DFT results

Task: estimate the r2SCAN meta-GGA result for Ca2ZrO4 (I4/mmm, no. 139).
Answer: volume per atom 14.4 A^3/atom

Q: What does r2SCAN meta-GGA give for Rh2Sn3Pb (Fmm2, no. 42)?
A: The volume per atom is 20.3 A^3/atom.

Task: estimate the GGA-PBEsol result for In5As2Sb3 (Imm2, no. 44).
Answer: formation enthalpy -0.12 eV/atom

Q: What does HSE06+D3 give for rock-salt magnesium telluride?
A: The volume per atom is 25.5 A^3/atom.
Measurements on MgTe (P63mc) find a volume of 33.00 Å³/atom (diffraction).

Task: estimate the GGA-PBEsol result for W4Ir2PtAg (Pmm2, no. 25) ((001) in-plane biaxial strain of +1%).
Answer: volume per atom 15.2 A^3/atom

Task: estimate the PBEsol+DMFT result for PdGeSe4 (P2/m, no. 10).
Answer: largest long-lived d-shell local moment in the paramagnetic state 0.036 Bohr magnetons, max. d-shell μ_inst 0.961 Bohr magnetons and quasiparticle mass renormalization 1.012

Q: What does BEEF-vdW give for Co4Ni (Immm)?
A: The volume per atom is 11.0 A^3/atom.

Task: estimate the PET-OMat-S (machine-learned potential) result for WPd7 (Fm-3m, no. 225).
Answer: formation enthalpy -0.02 eV/atom